Simulation summary

cubic SrTiO3 (space group Pm-3m) | HSE06 | calculated direct band gap: 3.634 eV; vs experiment: smallest direct gap 3.75 eV (cubic perovskite)
ordered MoTe0.75S1.25 (space group Cm), under biaxial strain of -1.5% in the (100) plane, other dimensions fixed | PBE+D3(BJ) | mean NN distance: 2.464 angstrom | minimum first-shell coordination distance d_min of Mo: 2.375 angstrom | maximum first-shell Mo–neighbour separation r_max: 2.719 angstrom
TlInTe5 (space group I-4), I-4 ordered phase, 100% dissimilar pairs | PBE+D3(BJ) | volume per atom: 34.4 Å³ per atom
YAlO3 (space group R-3c) | optB88-vdW | volume per atom: 10.4 Å³ per atom; vs experiment: YAlO3 (P63/mmc): volume 12.34 Å³/atom (diffraction)